How well do first-principles methods describe GdCu2Si2 (I4/mmm)?

### Lattice constant a
| source | value | notes |
|---|---|---|
| DFT-PBEsol | 3.958 Å | calculated |
| measured | 3.922 Å | diffraction |
| measured | 3.999 Å | ThCr2Si2 type, powder, 300 K, X-ray diffraction |

### Volume
| source | value | notes |
|---|---|---|
| DFT-PBE | 16.05 Å³/atom | calculated |
| r2SCAN+rVV10 | 15.61 Å³/atom | calculated |
| MACE-MPA-0 (machine-learned potential) | 16.22 Å³/atom | calculated |
| DFT-PBEsol | 15.46 Å³/atom | calculated |
| DFT-r2SCAN | 15.77 Å³/atom | calculated |
| measured | 15.37 Å³/atom | diffraction |

### Lattice constant c
| source | value | notes |
|---|---|---|
| DFT-PBEsol | 9.866 Å | calculated |
| measured | 9.954 Å | ThCr2Si2 type, powder, 300 K, X-ray diffraction |
| measured | 9.993 Å | diffraction |